First-principles data

triclinic ordered Sn<sub>0.5</sub>Ge<sub>0.5</sub>S<sub>1.5</sub>Se<sub>0.5</sub> (space group P1), (001)-plane biaxial strain: +3%
functional: r2SCAN
E(ε) − E(0): 1.844 meV/atom
⟨σ<sub>∥</sub>⟩ (tension positive): 0.365 GPa

rhombohedral Cs<sub>2</sub>HfBr<sub>3</sub>I<sub>3</sub> (space group R3m)
functional: HSE06@PBE
theoretical band-gap energy: 3.58 eV

orthorhombic ordered AlP<sub>0.25</sub>As<sub>0.75</sub> (space group Pmm2)
functional: LDA
remark: doubtful
directional harmonic mean hole mass ⟨1/m<sub>h</sub>*⟩⁻¹: 0.262 m0

trigonal ordered Cd<sub>0.5</sub>Zn<sub>0.5</sub>S<sub>0.5</sub>Se<sub>0.5</sub> (space group P3m1)
functional: PBE0
theoretical smallest valence-to-conduction band gap at the same k-point: 2.512 eV
experiment: Cd0.5Zn0.5S0.5Se0.5 (wurtzite, P63mc): band gap 2.43 eV (film, 300 K, optical transmission)

Pd2Ni2GeSi3 (space group Pm), -0.75% biaxial strain in the (010) plane
functional: r2SCAN
longest Ge–X distance (X = first-shell neighbor): 2.750 Å
strain component in the direction normal to (010): 0.898 %

rhombohedral PbSnP<sub>2</sub> (space group R3m), (0001)-plane biaxial strain: +3%
functional: PET-MAD-S 1.6+D3(BJ) (machine-learned potential)
lowest zone-center optical phonon frequency (negative if imaginary): 37.91 1/cm

tetragonal Fe<sub>2</sub>Pt<sub>3</sub>Ni<sub>3</sub> (space group P4mm), (001)-plane biaxial strain: -0.75%
functional: PBEsol
strain component in the direction normal to (001): 0.953 %

D022 NbPd3 (space group I4/mmm), +2.4% biaxial strain in the (100) plane
functional: PET-OMat-S (machine-learned potential)
E(ε) − E(0): 11.56 meV/atom
⟨σ<sub>∥</sub>⟩ (tension positive): 4.742 GPa

SC16 GaAs (space group Pa-3), at p = 4 GPa
functional: LDA
remark: doubtful; without LO-TO splitting
highest optical phonon frequency at Γ: 281 1/cm
experiment: GaAs (F-43m) at ambient pressure: highest zone-centre phonon 267.5 cm⁻¹ (zone-centre TO phonon)

orthorhombic Pb<sub>3</sub>CdSn<sub>2</sub>Te<sub>6</sub> (space group Cmmm)
functional: SevenNet-0 (machine-learned potential)
bulk modulus B: 37 GPa

Zr2Se3S3, sheet, +2% biaxial strain in its plane
functional: r2SCAN
remark: doubtful
valence band maximum below the vacuum level: 5.66 eV

orthorhombic ZrCoSi<sub>2</sub> (space group Pmn2<sub>1</sub>)
functional: PET-OMat-S (machine-learned potential)
mean atomic volume: 14.3 Å³ per atom